Calculated properties

Crystal; Space group; Case; Theory; Remark; Result
(102) BaSrScGaSnO₃ surface; P4/nmm; -; DFT-PBEsol; -; surface formation energy 0.70 J m-2
(310) β-cristobalite-type GeO₂ surface; I4̄2d; -; DFT (r2SCAN); -; surface formation energy 0.99 J m-2
LiPtSc₆I₁₂; R3̄; -; hybrid DFT (HSE06); -; theoretical E_gap 0.63 eV
CuZnGa2Al(NH3)Se5S; Pmn21; -; rev-vdW-DF2; -; exfoliation energy 22.4 meV Å⁻²
BaHgO₂; R3̄m; -; DFT (r2SCAN); -; formation energy -1.78 eV/atom
Li₂ZnGaAlS₅; C2; -; r2SCAN+rVV10; -; formation energy -1.24 eV/atom
Cs2Cu6S5; I4/mmm; (107) surface; DFT (r2SCAN); -; vacuum work function 4.16 eV
(010) NaCaAsO₄ surface; Cmcm; -; HSE06, with the vacuum from r2SCAN+rVV10; -; electron affinity χ of the lowest-energy surface calculated with HSE06 2.75 eV
Ti₂CdN; C2/m; -; DFT (r2SCAN); -; "energy above the lowest-energy combination of other phases 6 meV/atom; DOS(EF) 0.37 per eV per atom"
(010) Sr₃ONF surface; Imm2; -; DFT (r2SCAN); -; ionization potential (IP) 2.26 eV
Rb₂WO(O₂)F₄; Cmc2₁; -; derived from HSE06, and from the study of self-trapping (r2SCAN+rVV10, with the carrier's self-interaction removed), with any spin-orbit correction; -; theoretical band gap (including any spin-orbit correction) minus the self-trapped hole level depth 1.94 eV
Lu3Au3Sb4; P63mc; -; DFT (r2SCAN); -; formation energy -0.71 eV/atom
ordered Mg₀.₂₅Zn₀.₇₅Te; P4̄3m; -; G0W0 from r2SCAN (with r2SCAN's spin-orbit coupling added); -; "minimum vertical band gap from one-shot GW with spin-orbit coupling 2.43 eV; theoretical G0W0+SOC direct–fundamental gap difference 0.00 eV"
MoN₂; P6₃/mmc; no spin; r2SCAN+rVV10; -; "D_calc 6.75 g/cc; cohesive energy of the solid 4.91 eV/atom; DOS(EF) 0.224 per eV per atom"
NdTaO₄; P2₁/c; -; hybrid DFT (HSE06); -; formation energy -3.32 eV/atom
Sc₆Hf₈N₁₅; I4/m; -; DFT (r2SCAN); -; cell volume per atom 11.8 Å3/atom
(001) Ca₄ScGa₂AlO₁₀ surface; P2₁/c; -; DFT-PBEsol; -; surface formation energy 1.16 J m-2
PtCu; Fd3̄m; -; DFT (r2SCAN); -; bulk modulus B 217 GPa
(101̄2) AlNb₂N₃ surface; P6₃/mmc; -; DFT (r2SCAN); -; vacuum work function 4.81 eV
Sc7SnN7; P4/mmm; -; DFT-PBEsol; -; "D_calc 4.82 g/cc; energy above the lowest-energy combination of other phases 78 meV/atom; DOS(EF) 0.10 per eV per atom"
SrPtSi₄O₁₀; P4/ncc; ion: Mn2+, site: Sr; a hybrid's calculation of manganese's light (HSE06 ΔSCF on r2SCAN+U's structure, scaled to measurement); -; Mn²⁺ emission energy 2.65 eV
NiAl₃V₄O₁₆; P1̄; -; r2SCANh; the magnetic order is undecided; magnetic moment per atom 0.00 μ_B/atom
Li2Sr2GaAlN4; P-1; -; an estimate of Ce³⁺'s light (r2SCAN+U ΔSCF and a learned potential's force constants); -; "Ce(III) luminescence Stokes shift (est.) 0.24 eV; estimated spectral width of each of the two luminescence bands of trivalent cerium at room temperature 210 meV"
Th2TiN3; Immm; (110) surface; DFT (r2SCAN); -; vacuum work function 2.99 eV